{"compound": "α-quartz silicon(IV) oxide", "space_group": "#154", "system": "(0001)-plane biaxial strain: -1%", "method": "DFT-PBEsol", "computed energy gap [eV]": 5.79, "observed": "unstrained SiO2 (quartz, P3121): band gap 9.0 eV (approximate)"}
{"compound": "PtPdSi2", "space_group": "#11", "system": "-3% equibiaxial strain in (001), other strain components zero", "method": "DFT-PBE", "computed energy gap [eV]": 0.00}
{"compound": "Ge2SSe", "space_group": "#26", "method": "HSE06@PBE", "computed energy gap [eV]": 1.71, "observed": "Ge2SSe (alloy, Pnma): band gap 1.38 eV (polarised absorption and photoreflectance)"}
{"compound": "4H-SiC", "space_group": "P63mc", "system": "-1.5% biaxial strain in the (0001) plane", "method": "GW (G₀W₀@PBE)", "computed energy gap [eV]": 2.95, "observed": "unstrained SiC (4H, P63mc): band gap 3.3 eV (indirect)"}
{"compound": "Hf5S8Se2", "space_group": "#164", "method": "PBE0@PBE", "computed energy gap [eV]": 1.90, "observed": "HfS1.6Se0.4 (alloy, P-3m1): band gap 1.73 eV (300 K, optical absorption edge)"}
{"compound": "Li2NbTaO6", "space_group": "#148", "method": "HSE06@PBE", "computed energy gap [eV]": 4.73}
{"compound": "KInBrI", "space_group": "#160", "system": "at a pressure of 1.5 GPa", "method": "DFT-PBEsol", "computed energy gap [eV]": 2.42}
{"compound": "B1 indium mononitride", "system": "cell parameters taken from ZrN", "method": "DFT-PBE", "computed energy gap [eV]": 0.29, "observed": "unstrained InN (P63mc): band gap 0.7 eV (300 K, direct)"}
{"compound": "PbSiS4", "space_group": "#82", "system": "at a pressure of 3 GPa", "method": "B3PW91", "computed energy gap [eV]": 1.64}
{"compound": "RhCu5Al2", "space_group": "R-3m", "method": "revTPSS", "computed energy gap [eV]": 0.00}
{"compound": "w-boron monoarsenide", "system": "(0001)-plane biaxial strain: +1%", "method": "GW (G₀W₀@PBE)", "computed energy gap [eV]": 1.69, "observed": "unstrained BAs (cubic (zinc blende), F-43m): band gap 1.82 eV (single crystal, 300 K, UV-visible absorption)"}
{"compound": "SnIn2GeO6", "space_group": "#146", "method": "HSE06@PBE", "computed energy gap [eV]": 2.25}
{"compound": "Mo3Cr3Ga2", "space_group": "#155", "system": "cell parameters taken from Mo3Cr3Si2", "method": "DFT-PBE", "computed energy gap [eV]": 0.00}
{"compound": "PbGe3", "space_group": "#12", "method": "revPBE", "computed energy gap [eV]": 0.00}
{"compound": "zinc-blende AlAs", "space_group": "F-43m", "system": "-3% uniaxial strain along [111]", "method": "HSE06@PBE", "computed energy gap [eV]": 1.88, "observed": "unstrained AlAs (zincblende, F-43m): band gap 2.13 eV (300 K)"}
{"compound": "Sc2AlGa3N6", "space_group": "#8", "system": "at a pressure of 1.5 GPa", "method": "DFT (r2SCAN)", "computed energy gap [eV]": 2.44}
{"compound": "Ga4AlAs5", "space_group": "#44", "system": "-1.5% [100] uniaxial strain", "method": "HSE06@PBE", "computed energy gap [eV]": 1.44, "observed": "Al0.2Ga0.8As (alloy, F-43m): band gap 1.7 eV (film, host layers of quantum well solar cell)"}
{"compound": "Sc2AlN3", "space_group": "#164", "method": "GW (G₀W₀@PBEsol)", "computed energy gap [eV]": 1.43}
{"compound": "Sb2S3", "system": "sheet", "method": "PBE+D3", "computed energy gap [eV]": 0.77}
{"compound": "alpha-CsSnI3", "space_group": "Pm-3m", "system": "-2% uniaxial strain along [001]", "method": "DFT (LDA)", "computed energy gap [eV]": 0.24}
{"compound": "YAl3N4", "space_group": "#12", "system": "cell parameters taken from YSc3N4", "method": "DFT-PBEsol", "computed energy gap [eV]": 1.67}
{"compound": "marcasite-type RuSb2", "space_group": "Pnnm", "system": "+2% biaxial strain in the (001) plane, other dimensions held", "method": "TPSS", "remark": "doubtful: the gap is so narrow that the bands may be crossed or inverted", "computed energy gap [eV]": 0.06, "observed": "unstrained RuSb2 (Pnnm): band gap 0.33 eV (electrical transport)"}
{"compound": "ZrC", "space_group": "P63mc", "system": "started as P63mc (form 2)", "method": "PBE0@PBE", "computed energy gap [eV]": 1.81}
{"compound": "AgMgGa2Ge2", "space_group": "#156", "method": "DFT-PBEsol", "computed energy gap [eV]": 0.00}
{"compound": "lithium hexafluorophosphate (LiPF6)", "space_group": "#148", "method": "GW (G₀W₀@PBEsol)", "computed energy gap [eV]": 12.72}
{"compound": "RhCoAs", "space_group": "#62", "method": "WC", "computed energy gap [eV]": 0.00}
{"compound": "A-type lutetium sesquioxide", "system": "(0001)-plane biaxial strain: -1.5%", "method": "PW91", "computed energy gap [eV]": 3.98, "observed": "unstrained Lu2O3 (Ia-3): band gap 5.5 eV (optical edge)"}
{"compound": "α-caesium chloride", "space_group": "#221", "system": "(111)-plane biaxial strain: +1.5%", "method": "B3PW91", "computed energy gap [eV]": 7.01, "observed": "unstrained CsCl (Pm-3m): band gap 8.3 eV"}
{"compound": "Sr2SnRuO6", "space_group": "I4/m", "method": "SCAN", "remark": "doubtful: the run may have ended in a false, metastable or unconverged electronic or spin state", "computed energy gap [eV]": 0.00}
{"compound": "Cs2AgInCl6 double perovskite", "space_group": "Fm-3m", "system": "at 0.5 GPa", "method": "PBE0@PBE", "computed energy gap [eV]": 3.12}
{"compound": "rubidium lead trifluoride (RbPbF3)", "space_group": "#221", "system": "at a pressure of 2 GPa", "method": "GLLB-SC", "computed energy gap [eV]": 4.71}
{"compound": "La2IrAuSi2", "space_group": "Imm2", "system": "-3% uniaxial strain along [100]", "method": "DFT-PBEsol", "computed energy gap [eV]": 0.00}